With DFT-LDA, we obtain for Pd5Pt (P4/mmm) a density of states within about 0.2 eV of the Fermi level of 2.145 states/eV per atom.
Calculations on ZrWS4 (P2/m) with optB88-vdW yield a formation energy of -1.34 eV/atom.
With rev-vdW-DF2, we obtain for Mo2WSi6 (C222) (remark: doubtful: it includes the strain energy of another functional's geometry) a formation energy of -0.31 eV/atom.
With r2SCAN meta-GGA, we obtain for Ba2Lu2O5 (P4/mmm) a calculated smallest direct gap of 2.428 eV.
Calculations on CoSb2 (I4/mcm) with PBEsol+DMFT yield a largest lasting moment of a d shell in the paramagnet of 0.264 μB, a largest instantaneous moment of a d shell of 1.412 μB and a mass enhancement of the quasiparticles of 1.385.
With r2SCAN meta-GGA, we obtain for Ta2Ga (I4/mmm) a resistivity times mean free path, ρλ (in the basal plane) of 13.35 10⁻¹⁶ Ω m² and a resistivity times mean free path, ρλ (along c) of 10.13 10⁻¹⁶ Ω m².
Calculations on Sc3GaAl2N6 (P-3m1) with PET-OMAD-S (machine-learned potential) yield a bulk modulus of 223 GPa.
Experimentally, ZrO2 (P42/nmc) has a thermal conductivity of 2.3 W/(m K) (TZP ceramic) and a thermal conductivity of 2.5 W/(m K) (tetragonal, ceramic, 293 K, Y2O3-stabilised (Y-TZP)). With DFT (PBEsol), we obtain for ZrO2 (P42/nmc) a mean lattice thermal conductivity at 300 K of 5.484 W/(m K), a lattice thermal conductivity across the c axis at 300 K of 6.082 W/(m K), a lattice thermal conductivity along the c axis at 300 K of 4.289 W/(m K) and a mean lattice thermal conductivity at 300 K with a single isotope of each element of 5.504 W/(m K).
With DFT (PBEsol), we obtain for RbKBr2F2 (Cmcm) a transverse speed of sound in a polycrystal of 1.487 km/s and an elastic Debye temperature of 170.2 K.
With DFT (PBEsol), we obtain for CuAl5 (C2/m) a lowest optical phonon at the zone centre (negative if imaginary) of 102.2 cm⁻¹, an electron-phonon coupling constant λ of 0.472 and an electrons' mean free path at 300 K of 12.44 nm.
Measurements on unstrained SiO2 (P42/mnm) find a highest zone-centre phonon of 966.2 cm⁻¹ (Raman). With non-SCC DFTB (tight binding), we obtain for SiO2 (C2) (-2.4% biaxial strain in the (010) plane, other dimensions held) (remark: without LO-TO splitting) a highest zone-center phonon frequency of 1189 cm-1.
Calculations on KLi2P (R3m) with RPA@r2SCAN yield a formation energy of -0.65 eV/atom.